Computed values

formula; space group; system; method; result; lab value
SnNbO3F; No. 33; -; r²SCAN+rVV10; formation energy -2.59 eV/atom; -
Ti2TaRu3; No. 164; -; PBEsol; net magnetic moment 0.00 μB/atom; -
stibioclaudetite (SbAsO3); -; -; r²SCAN+D4; formation energy -1.38 eV/atom; -
SrNdCrO4; No. 107; -; r²SCAN+U; formation energy -3.14 eV/atom; -
Ag2PbBr4; No. 65; -; r²SCAN; volume 28.9 Å³/atom; -
KMgBr3; No. 176; temperature: 300; PET-OMAD, anharmonic (SCPH), at 300 K (on a structure that the potential relaxed and DFT didn't); volume at 300 K by SCPH in a learned potential 31.40 Å³ per atom; -
delafossite CuScO2; R-3m; gap: HSE06, wavelength: 589, thickness: 500; an independent-particle absorption spectrum (r²SCAN+rVV10, shifted to HSE06's gap); Abbe number 14.7; -
CsOsO3N; C2/m; -; PBE; volume 22.9 Å³/atom; CsOsO3N (Pnma): volume 20.53 Å³/atom (diffraction)
Ni5SiB2; I4/mcm; -; r²SCAN; "share of sunlight that a flat surface absorbs 40 %; plasmonic quality −ε1/ε2 at 633 nm 0.20; reflectance at 633 nm 57 %; transmittance of daylight through a film 10 nm thick 27 %; contrast of the reflectance between polarisations at 633 nm 2 points; ratio of the second-greatest to the greatest of the three principal plasma energies 1"; -
yttrium fluoroselenide; No. 129; -; HSE06; calculated band gap 1.86 eV; -
zinc-blende GaP; F-43m; -; r²SCAN, averaged at 300 K; mean hole mass 0.406 mₑ; hole mass 0.6 m_e (single value)
Ca2TiSnO6; No. 146; -; DD-r²SCANH with spin-orbit coupling; excess of the least direct gap over the band gap by DD-r2SCANH 0.02 eV; -
Pd2BiSb; P-6m2; -; r²SCAN; "density 9.99 g/cm³; cohesive energy 3.45 eV/atom; states at Fermi level 0.48 per eV per atom"; -
LaScAl; No. 194; -; PBE; "density 4.51 g/cm³; energy above competing phases 79 meV/atom; cohesive energy 4.16 eV/atom; states at Fermi level 1.28 per eV per atom"; -
Ba2Cu3P4; Ibam; -; r²SCAN; formation energy -0.73 eV/atom; -
KC2N2I; No. 12; -; r²SCAN; formation energy 0.06 eV/atom; -